First-principles data

hawleyite (cadmium monosulfide), +3.6% uniaxial strain along [111], other dimensions held
functional: Stillinger-Weber (force field)
total energy per atom referenced to zero strain: 11.91 meV atom⁻¹
stress along the uniaxial loading direction (positive for tension): 4.188 GPa

vacancy-ordered double perovskite cesium chlorostannate, at 3 GPa
functional: LDA
me*: 0.37 m_0

alpha-ditantalum carbide, +1% uniaxial strain along [0001]
functional: r2SCAN
mean density of states in a window of roughly ±0.2 eV centred on EF: 0.226 states/eV per atom
total energy per atom referenced to zero strain: 2.012 meV atom⁻¹
stress along the uniaxial loading direction (positive for tension): 4.564 GPa

zinc-blende CdTe (F-43m), +1% biaxial strain in the (001) plane
functional: LDA
remark: without LO-TO splitting
highest Γ-point phonon frequency: 148 cm-1
measured: unstrained CdTe (F-43m): highest zone-centre phonon = 141 cm⁻¹ (Raman scattering)